DFT results

We ran DFT-PBEsol on orthorhombic Sc3Hf2ZrIr6 (Cmmm) and found that its formation energy is -0.92 eV/atom.
We ran BEEF-vdW on Pt5Ge (C2/m) (remark: doubtful: it includes the strain energy of another functional's geometry) and found that its formation energy is -0.17 eV/atom.
When orthorhombic FePd2Se2 (Ibam) is calculated with DFT-PBEsol, the formation energy is -0.33 eV/atom.
We ran DFT-r2SCAN on Cs3KLi2Sb2 (Pm) and found that its formation energy is -0.61 eV/atom.
We ran r2SCAN+SOC on orthorhombic ordered Cs0.5K0.5C (Pnma) (remark: doubtful: it includes the strain energy of another functional's geometry) and found that its formation energy is 0.08 eV/atom.
We ran DFT-PBEsol on tetragonal AgCuSb (P4/nmm) and found that its formation energy is 0.04 eV/atom.
When monoclinic Ru3Pt2Ag (Cm) is calculated with DFT-PBEsol, the formation energy is 0.17 eV/atom.
When tetragonal Mg2GeSe4 (I-42m) is calculated with PET-OMat-S (machine-learned potential), the formation energy is -0.80 eV/atom.
When tetragonal Ti2Ni (I4/mcm) is calculated with DFT (LDA) (remark: doubtful: it includes the strain energy of another functional's geometry), the formation energy is -0.28 eV/atom. Experimentally, Ti2Ni (Fd-3m) has a formation enthalpy of -0.262 eV per atom (give or take 0.018, by solution calorimetry).
We ran PET-MAD-S 1.6 (machine-learned potential) on InSn3 (I4/mmm) (remark: doubtful: it relaxed to a cell whose proportions differ from the given one's by over 8%) and found that its formation energy is 0.17 eV/atom.
When monoclinic Ta3NbSe3S3 (Pm) is calculated with BEEF-vdW, the formation energy is -0.87 eV/atom.
We ran DFT-HSE06 on rhombohedral Sc4IrCoNi2 (R-3m) (remark: doubtful: it includes the strain energy of another functional's geometry) and found that its formation energy is -0.60 eV/atom.
We ran OFR2 on tetragonal BaPt4Si4 (I4/m) (remark: doubtful: it includes the strain energy of another functional's geometry) and found that its formation energy is -0.83 eV/atom.
We ran PET-MAD-S 1.6 (machine-learned potential) on tetragonal Hf2Pt2AlBi (I-42d) and found that its formation energy is -0.92 eV/atom.
When a 2D form of orthorhombic AuHS (Aem2) (1 layer) is calculated with PET-OMAD-S (machine-learned potential) (remark: doubtful: it includes the strain energy of another functional's geometry), the formation energy is -0.09 eV/atom.
When orthorhombic ordered CdS0.6Te0.4 (Imm2) is calculated with DFT-PBEsol, the formation energy is -0.50 eV/atom.